r2SCAN meta-GGA predicts that YCuTe2 (yttrium copper telluride) in P-3m1 has a magnetization M of 0.00 Bohr magnetons per atom.

DFT (PBE) predicts that Sr(HF2)F in P4/nmm has a magnetization M of 0.00 Bohr magnetons per atom.

r2SCAN meta-GGA predicts that Sr2MnGaO5 (strontium manganese gallium oxide) in Pmn2_1 has a magnetization M of 0.00 Bohr magnetons per atom.

r²SCAN+rVV10 predicts that ZrTe2Cl5 in P-1 has a magnetization M of 0.00 Bohr magnetons per atom.

r²SCAN+rVV10 predicts that HfTeSe2 in P2_1/m has a magnetization M of 0.00 Bohr magnetons per atom.

r2SCAN meta-GGA gives the Sc-Ag-Al compound Sc2AgAl3 in P6_3/mmc a magnetization M of 0.06 Bohr magnetons per atom.

r2SCAN meta-GGA gives GdRu2Ge2 (gadolinium ruthenium germanide) in I4/mmm a magnetization M of 1.44 Bohr magnetons per atom. Experiment gives GdRu2Ge2 (I4/mmm) a saturation moment per atom of 1.4 μB (in a saturating field, 2 K, vibrating-sample magnetometry).

r2SCAN meta-GGA predicts that BPN2F2 in P2_1 has a magnetization M of 0.00 Bohr magnetons per atom.